| formula | symmetry | case | measured | method | remark | result |
|---|---|---|---|---|---|---|
| Pb2CuHgO4 | No. 123 | - | - | PBE | - | lattice constant a 3.860 angstrom; cell length c 9.257 angstrom; density ρ 8.938 g/cm³; mean NN distance 2.130 angstrom |
| zinc blende gallium nitride | No. 216 | - | electron mass = 0.15 m_e (zincblende, band edge) | PBEsol | - | electron effective mass m* 0.16 m_e |
| TiSnSe4 | No. 156 | - | - | HSE06 | doubtful: the step to a band edge, which was taken from another method's bands, may not hold here | calculated lowest direct bandgap 0.890 eV |
| TaIr3 | No. 221 | on the lattice of ZrIr3 | - | revPBE | - | elastic tensor component C44 211.8 GPa; Voigt-Reuss-Hill Poisson ratio ν_VRH 0.216; aggregate compressional wave velocity V_P 4.996 km s⁻¹; aggregate shear-wave velocity V_S 3.006 km s⁻¹; Debye temperature derived from elastic moduli 393.8 K |
| GeSiO4 | C2 | +0.75% uniaxial strain along [100] | - | PET-MAD-S 1.6 (machine-learned potential) | - | cell volume per atom 15.4 Å3/atom |
| ZnS | P63/mmc | started as P63/mmc | ZnS (β, F-43m): band gap = 3.6 eV (0 K) | mBJ | - | calculated lowest direct bandgap 3.102 eV |
| ZrSi5N8 | No. 6 | on the lattice of TiSi5N8 | - | PBEsol | - | mean NN distance 1.731 angstrom; average distance from the Zr site to its 4 nearest neighbors 1.963 angstrom |
| Zr4S4Te3Se | - | ultrathin sheet, on the lattice of Sn4S4Te3Se | - | HSE06 | - | calculated lowest direct bandgap 0.461 eV |
| Co3Ni2Si10 | No. 12 | -1% uniaxial strain along [001] | - | GFN1-xTB (tight binding) | - | cell volume per atom 14.0 Å3/atom |
| Ba2BiNbO6 | Amm2 | - | - | r²SCAN | - | lattice constant a 8.287 angstrom; unit cell dimension b 6.346 angstrom; cell length c 6.437 angstrom; density ρ 6.597 g/cm³; mean NN distance 2.145 angstrom |
| SrNiSi2O6 | C2/c | - | - | PBEsol | - | total magnetic moment per atom 0.20 μB/atom |
| PbRuO3 | No. 221 | - | - | WC | - | density of electronic states g(E) within roughly 0.2 eV on either side of the Fermi level 0.561 states/eV per atom; spin polarization near E_F -4.33 %; largest local spin magnetic moment μ_spin 0.953 μB |
| PbZnSeTe | No. 156 | - | - | HSE06@PBE | - | calculated band gap 0.78 eV |
| Cs2LiVO4 | No. 36 | +1% biaxial strain in the (001) plane | - | PBEsol | - | distance from lithium to the furthest atom in its first coordination sphere 2.068 angstrom; lattice strain Δd/d_0 of the (001) planes -0.477 % |
| lead(II) oxide (PbO) | - | ultrathin sheet | - | PBE | - | ionization potential (IP) 4.09 eV |
| Pt3Cd3Sn2 | No. 6 | - | - | PBEsol | doubtful | unit cell dimension b 4.300 angstrom; cell length c 6.256 angstrom; distance from tin to the furthest atom in its first coordination sphere 2.928 angstrom |
| Mg2Cd2Se3Te | P3m1 | - | - | r²SCAN | without LO-TO splitting | highest-frequency Γ mode without LO–TO splitting 311 1/cm |
| HfMoO5 | No. 107 | - | - | revTPSS | doubtful: it includes the strain energy of another functional's geometry | formation energy from the elements -2.35 eV/atom |
| Sr3MgFe2O6 | No. 123 | - | - | r²SCAN+rVV10 | - | formation energy from the elements -2.43 eV/atom |
| ZrHfS4 | No. 166 | - | - | LAK | doubtful: it includes the strain energy of another functional's geometry | formation energy from the elements -1.46 eV/atom |
| rutile-type iron(II) fluoride | - | +1% uniaxial strain along [001] | - | PBEsol | - | calculated lowest direct bandgap 0.260 eV |
| Ga2PAs | No. 31 | +2% biaxial strain in the (001) plane | - | LDA | - | strain energy E_s 6.670 meV per atom; average in-plane stress (σ_xx + σ_yy)/2 (tensile > 0) 2.521 GPa |
| Ti3C2Ge | P63/mmc | - | - | PBE | - | formation energy from the elements -0.90 eV/atom |
| H4NF | No. 186 | +2.25% shear strain between [1-100] and [0001] | - | vdW-DF-cx | - | strain energy E_s 0.077 meV per atom; shearing stress 0.105 GPa |
| CsRbMg2Cl6 | P-6m2 | -3% biaxial strain in the (0001) plane, other dimensions held | - | MACE-MPA-0 (machine-learned potential) | - | strain energy E_s 6.076 meV per atom; average in-plane stress (σ_xx + σ_yy)/2 (tensile > 0) -1.276 GPa |
| InPS2Te2 | No. 5 | - | - | HSE06@PBE | - | calculated band gap 0.95 eV |
| RbLaF4 | R-3m | +1.6% biaxial strain in the (0001) plane | unstrained RbLaF4 (Pnma): volume = 16.84 Å³/atom (295 K, diffraction) | LDA | - | cell volume per atom 18.0 Å3/atom |
| titanium monosilicide (TiSi) | No. 65 | +2% uniaxial strain along [001], other dimensions held | - | PBEsol | - | mean NN distance 2.643 angstrom; minimum first-shell distance around Ti 2.643 angstrom; distance from titanium to the furthest atom in its first coordination sphere 2.829 angstrom |
| Fe4Co3Ni | No. 123 | P4/mmm order with 50% unlike pairs | - | PBE | - | total magnetic moment per atom 2.13 μB/atom |
| NiSbTe4 | No. 10 | +0.8% biaxial strain in the (010) plane | - | PBE+D3(BJ) | - | cell volume per atom 26.2 Å3/atom |
| Hg3Zn5Se8 | No. 6 | +2% biaxial strain in the (001) plane, other dimensions held | - | PBE | - | mean NN distance 2.551 angstrom; minimum first-shell distance around Se 2.488 angstrom; distance from selenium to the furthest atom in its first coordination sphere 2.721 angstrom |
| Ca2TiSiO6 | No. 123 | +0.5% uniaxial strain along [110] | - | PBEsol | doubtful | electron effective mass m* 0.53 m_e |